First-principles data

GaAlI$_4$ in Pnna was studied in r2SCAN, where its electron band mass equals 1.02 m₀.

Ga$_5$P$_3$Se$_3$ in Cc (carriers: electrons) was studied in HSE06 with spin-orbit coupling where it matters, over all directions, where its electron band mass equals 0.46 m₀.

Within r2SCAN, Cd$_4$Te$_3$S in R3m is found to have an electron band mass of 0.13 m₀.

Within HSE06 with spin-orbit coupling where it matters, over all directions, kesterite Cu$_2$ZnSnSe$_4$ is found to have an electron band mass of 0.11 m₀.

AsTeSe$_2$ in P1 was studied in HSE06 with spin-orbit coupling where it matters, where its electron band mass equals 0.32 m₀.

NaBiO$_2$ in C2/c was studied in HSE06 with spin-orbit coupling where it matters, over all directions, where its electron band mass equals 0.48 m₀.

beta-NaFeO2-type MgSnN$_2$ was studied in HSE06 with spin-orbit coupling where it matters, over all directions, where its electron band mass equals 0.21 m₀.

As measured, ZnTe (F-43m) has an electron mass of 0.13 m_e. ZnTe in F$\bar{4}$3m was studied in r2SCAN, without spin-orbit coupling, over all directions, where its electron band mass equals 0.12 m₀.